Task: estimate the LDA result for NbRu2Al in P4/mmm (remark: without LO-TO splitting).
Answer: highest optical phonon frequency at Γ 376 cm⁻¹

Task: estimate the PET-MAD-S 1.6 (machine-learned potential) result for TaV2CN2 in P3m1.
Answer: formation energy from the elements -1.0 eV/atom

Task: estimate the PBEsol result for platinum(II) sulfide in P42/mmc (uniaxially strained by -1.5% along [001]).
Answer: E_strained − E_unstrained 2.430 meV/atom and uniaxial tensile stress (negative in compression) -2.823 GPa

Q: What does MACE-MPA-0 (machine-learned potential) give for TiMoN in R3m (at the lattice parameters of TiMoC)?
A: The lowest zone-center optical phonon frequency (negative if imaginary) is 130.6 cm⁻¹.

Q: What does PBEsol give for K4Br3Cl in Pm-3m?
A: The density is 2.623 g cm⁻³, the mean distance to the closest neighbouring atom is 3.244 angstrom, the cell parameter a is 6.488 angstrom, the mean nearest-neighbour (NN) distance of chlorine for a coordination number of 6 is 3.244 angstrom and the mean nearest-neighbour (NN) distance of bromine for a coordination number of 6 is 3.244 angstrom.

Q: What does PBEsol give for fluorite-type ScH2 in Fm-3m?
A: The N(E) within ~0.2 eV of EF is 0.233 states/eV per atom, the Fermi-surface average of vF is 5.664 10⁵ m/s, the directionally averaged bare plasma frequency is 4.785 eV and the direction-averaged ρλ is 12.41 10⁻¹⁶ Ω m².

Q: What does PBE give for AgInTe2 in I-42d?
A: The formation energy from the elements is -0.3 eV/atom.
Experiment gives AgInTe2 (I-42d) a formation enthalpy of -115 kJ/mol, or -0.298 eV per atom (at 298 K, by electromotive force measurements).

Q: What does PBEsol give for Sc2InN3 in I4/mmm?
A: The bulk modulus B is 200 GPa.